Simulation summary

Formula, Space group, Case, Functional, Calculated energy gap [eV], experimental value
LiInO2, I41/amd, -, r2SCAN+rVV10, 2.58, "optical gap = 4.0 eV (from a Tauc plot, at an unstated temperature, by diffuse reflectance, on a powder)"
ZnInIO6, P42nm, -, hybrid DFT (HSE06), 2.45, -
CuYSe2, P3m1, -, hybrid DFT (HSE06), 2.00, -
GaCsS2-mC16, -, -, hybrid DFT (HSE06), 4.42, -
arsenopyrite-type RhSb2, -, -, DFT-PBEsol, 0.00, -
PdRe3, P6_3/mmc, spin-restricted, DFT (r2SCAN), 0.00, -
cubic perovskite CaCsCl3, -, -, r2SCAN+rVV10, 6.11, -
Ir3S8, R-3, -, DFT (r2SCAN), 0.07, -
RuFe4Si5, P4/mmm, -, DFT (r2SCAN), 0.00, -
pyrochlore Pt2Bi2O7, -, -, DFT (r2SCAN), 1.03, -
ThSi2PoO8, I-4m2, -, hybrid DFT (HSE06), 5.41, -
BaCa2C2O6F2, Cmcm, -, DFT (r2SCAN), 5.44, -